Computed values

Crystal  Space group  System  lab value  Functional  Remark  Result
hexagonal NbVSe<sub>2</sub>Te<sub>2</sub>  P-6m2  at 3 GPa  -  PBEsol  -  calculated E<sub>gap</sub> 0.00 eV
monoclinic AlTaO<sub>4</sub>  P2/c  -  -  r2SCAN  -  calculated minimum direct band gap 4.466 eV
trigonal CuAl<sub>5</sub>  P-3m1  -1.5% strain applied along the [0001] axis  -  r2SCAN  without LO-TO splitting  highest phonon wavenumber at q = 0 (without LO–TO splitting) 358 cm⁻¹
tetragonal Sr<sub>2</sub>CaRu<sub>3</sub>O<sub>9</sub>  P4/mmm  -  -  r2SCAN  doubtful  maximum site-projected spin moment 1.149 μB
tetragonal Tl<sub>2</sub>LiBiCl<sub>6</sub>  P4/mmm  -  -  PBEsol  -  formation energy per atom -1.13 eV atom⁻¹
orthorhombic MgSiN<sub>2</sub>  -  (010) in-plane biaxial strain of +2%, no out-of-plane cell relaxation  unstrained MgSiN2 (wurtzite-derived orthorhombic, Pna21): highest zone-centre phonon 1026 cm⁻¹ (powder, Raman)  PBEsol  without LO-TO splitting  highest phonon wavenumber at q = 0 (without LO–TO splitting) 911 cm⁻¹
rhombohedral LiNO₃  R3̄c  -  -  SevenNet-0 (machine-learned potential)  -  average volume per atom 10.1 Å3/atom
rock-salt NbC  Fm-3m  -  -  LDA  -  D(E) averaged from about 0.2 eV below to about 0.2 eV above E<sub>F</sub> 0.351 states/eV per atom; avg. Fermi velocity v<sub>F</sub> 8.350 10⁵ m/s